DFT results

PBE gives cubic Ba2ZrPbO6 in Fm-3m (-0.75% isotropic strain within the (111) plane) a hole effective mass (harmonic mean over directions) of 1.250 m0.

r2SCAN gives NaCl-type KI (P = 4.5 GPa) a hole effective mass (harmonic mean over directions) of 0.813 m0 and a temperature of fusion (T_fus) of 1292 K. Measurements on KI (Fm-3m) at ambient pressure find a melting point of 958 K.

PBEsol predicts that orthorhombic LiGaSe2 has a hole effective mass (harmonic mean over directions) of 0.530 m0.

PBEsol gives hexagonal Ga2AlSb3 in P6_3mc (remark: doubtful: the gap is so narrow that the bands may be inverted) a hole effective mass (harmonic mean over directions) of 0.055 m0.

MS2 gives rhombohedral LuGa2AlSe6 in R3 a hole effective mass (harmonic mean over directions) of 0.766 m0.

r2SCAN+D3(BJ) gives In8Se7S in Pm a hole effective mass (harmonic mean over directions) of 0.241 m0.

PBE gives monoclinic GeSi2N4 in P2_1/m (+1% strain along the [001] axis, no transverse cell relaxation) a hole effective mass (harmonic mean over directions) of 1.196 m0, a strain energy of 1.205 meV/atom and a uniaxial stress σ (positive in tension) of 3.644 GPa.

GLLB-SC predicts that Mg3GeO4 in Cm has a hole effective mass (harmonic mean over directions) of 2.606 m0.

PW91 gives cubic PbSnO3 in Pm-3m (same cell size and shape as PbTiO3) a hole effective mass (harmonic mean over directions) of 0.626 m0.

PBEsol+D3 gives alpha-cristobalite-like CO2 (-1.2% isotropic strain within the (001) plane) a hole effective mass (harmonic mean over directions) of 1.389 m0.

r2SCAN gives PbSrSn2O6 in Fm-3m (remark: doubtful) a hole effective mass (harmonic mean over directions) of 1.204 m0.

PBEsol gives monoclinic AlBN2 in Cm (+1.5% [010] uniaxial strain) (remark: doubtful) a hole effective mass (harmonic mean over directions) of 0.969 m0.

LDA predicts that orthorhombic Li4TiO4 in Cmcm (-0.5% [001] uniaxial strain) (remark: doubtful) has a hole effective mass (harmonic mean over directions) of 2.323 m0.

PBEsol predicts that ZnSiO3 in Ibam (+1% uniaxial strain along [010], other dimensions held) has a hole effective mass (harmonic mean over directions) of 1.610 m0, a strain energy of 0.416 meV/atom and a uniaxial stress σ (positive in tension) of 1.325 GPa.

GLLB-SC gives trigonal ordered Ga0.5Al0.5N in P3m1 (+2% strain along the [1-100] axis, no transverse cell relaxation) a hole effective mass (harmonic mean over directions) of 0.690 m0.

PBE+rVV10L gives monoclinic ordered Y3Sc0.5In0.5N4 in P2/m (+0.5% isotropic strain within the (001) plane) a hole effective mass (harmonic mean over directions) of 0.433 m0.